Computed values

ScCo2Sn (P4/mmm), P4/mmm order with 67% unlike pairs
functional: DFT (LDA)
computed Eg: 0.00 eV

Ni₅GaAs (P4/mmm, tetragonal)
functional: DFT-HSE06
computed Eg: 0.00 eV

LiICl₂ (P6₃/mmc, hexagonal)
functional: DFT-PBEsol
computed Eg: 0.71 eV

Mo2NbTe6 (C2/m), on the lattice of Mo2VTe6
functional: DFT-HSE06
computed Eg: 0.00 eV

D019 Ni₃In, ε_[0001] = -1.6%, uniaxial
functional: DFT-PBEsol
computed Eg: 0.00 eV
observed: unstrained Ni3In (P63/mmc): band gap = 0 eV (a metal, no gap)

Al₆Te₂Se₃S (P3m1, trigonal)
functional: TM
computed Eg: 1.01 eV

Rb2ZnCl2Br2 (I4/mmm)
functional: DFT (LDA)
computed Eg: 2.79 eV

Mn₂Ag₂AsS₆ (C2, monoclinic)
functional: DFT-HSE06
computed Eg: 0.00 eV

Fe₃CoPt₂ (C2/m, monoclinic)
functional: rVV10
computed Eg: 0.00 eV

Hf₅C₄O (Immm, orthorhombic)
functional: BLYP
computed Eg: 0.00 eV

calcium iridate (CaIrO₃) (P6₃22, hexagonal)
functional: HISS
computed Eg: 0.00 eV
observed: CaIrO3 (post-perovskite, Cmcm): band gap = 0.34 eV (resistivity)

Ge2Zn2SeTe3 (P3m1)
functional: DFT-HSE06
computed Eg: 0.54 eV